schiavinatoite (NbBO$_{4}$) | r²SCAN+rVV10 | shear elastic modulus: 160 GPa | Young's modulus: 405 GPa
Ge6 La1 Rh4 (space group No. 121) | DFT (r2SCAN) | net magnetic moment μ: 0.00 Bohr magnetons per atom
Ba1 Ge2 Mg2 (space group No. 139) | DFT (r2SCAN) | enthalpy of formation: -0.56 eV per atom
LiUO2(BO3) (space group P21/c), (100) surface | r²SCAN+rVV10 | χ (semilocal DFT): 5.35 eV | semilocal IP: 7.71 eV
Ca6 Cu2 Sn7 (space group No. 12) | DFT (r2SCAN) | crystallographic density D$_{x}$: 4.98 g/cm³ | energy relative to the most stable decomposition products: -5 meV/atom | crystal binding energy relative to isolated atoms: 3.48 eV per atom | DOS at E$_{F}$: 0.27 per eV per atom
Ca4 O9 Sb2 (space group No. 165) | DD-RSH-CAM with spin-orbit coupling | computed E$_{g}$: 6.67 eV
La2 Se5 Zr1 (space group No. 62) | DFT (r2SCAN) | computed direct band gap: 1.10 eV
(110)-oriented Ba1 Ni1 O2 surface (space group No. 63), treated as non-magnetic | DFT (r2SCAN) | surface energy γ: 0.75 J m-2
Ca1 Cu2 Se4 Sn1 (space group No. 121) | hybrid DFT (HSE06) | computed E$_{g}$: 1.39 eV
Li1 O8 Ta3 (space group No. 15) | r²SCAN (on a learned potential's structures, which DFT didn't relax again where its forces were small, with any size correction from that potential's own relaxations) (remark: here with no correction for the supercell's size) | E$_{m}$ (O vacancy, 3D): 1.63 eV
Al1 Cu1 S4 Sn1 (space group No. 91) | hybrid DFT (HSE06) | computed E$_{g}$: 1.77 eV
Ag4 Mg5 (space group No. 139) | DFT (r2SCAN) | shear elastic modulus: 31 GPa | Young's modulus: 81 GPa
Cr1 F1 O1 (space group No. 59), scheme: MBD-FI, parts: layers | HSE06+TS (on r²SCAN+rVV10's structures) | exfoliation energy per unit area (HSE06+TS-vdW): 40.5 meV/Å^2
Pb31 Se32 V1 (space group No. 221) | DFT-LDA | enthalpy of formation: -0.50 eV per atom
(001)-oriented Ba1 Sb2 surface (space group No. 11) | r²SCAN+rVV10 | surface energy γ: 0.61 J m-2
Ba2 Cu1 Si1 (space group No. 38) | DFT (r2SCAN) | computed E$_{g}$: 0.00 eV
Mg1 O12 Zr6 (space group No. 148) | r²SCAN+rVV10 | V/N: 11.7 Å^3/atom
Ba2 K1 O1 (space group No. 67) | r²SCAN+rVV10 | net magnetic moment μ: 0.00 Bohr magnetons per atom
(001)-oriented N1 V2 Zr1 surface (space group No. 129) | DFT (r2SCAN) | molecular NH$_{3}$ adsorption energy (DFT, r2SCAN): -0.69 eV
Au1 Ni4 Sc1 (space group No. 216) | DFT (r2SCAN) | crystallographic density D$_{x}$: 10.23 g/cm³ | energy relative to the most stable decomposition products: -18 meV/atom | crystal binding energy relative to isolated atoms: 4.72 eV per atom | DOS at E$_{F}$: 0.85 per eV per atom
zinc-blende GaP (space group F-43m), start: r²SCAN | G0W0@r²SCAN | smallest direct energy gap from single-shot GW with r²SCAN orbitals and eigenvalues: 2.87 eV | energy difference between the lowest direct and fundamental quasiparticle gaps (G₀W₀, r²SCAN starting point): 0.46 eV; vs measured: smallest direct gap = 2.78 eV (E0 end point of the alloy series)
ordered AgGa$_{0.5}$Al$_{0.5}$O$_{2}$ (space group No. 164) | DFT (r2SCAN) | minimum site-exchange energy of two unlike atoms: -0.10 eV
ordered Na$_{0.5}$Li$_{0.5}$Bi (space group No. 123) | DFT (r2SCAN) | crystallographic density D$_{x}$: 7.08 g/cm³ | energy relative to the most stable decomposition products: 26 meV/atom | crystal binding energy relative to isolated atoms: 2.18 eV per atom | DOS at E$_{F}$: 0.38 per eV per atom
Ca5 Mg1 (space group No. 189) | DFT (r2SCAN) | relative area of the {0001} form in the equilibrium morphology: 12.7 %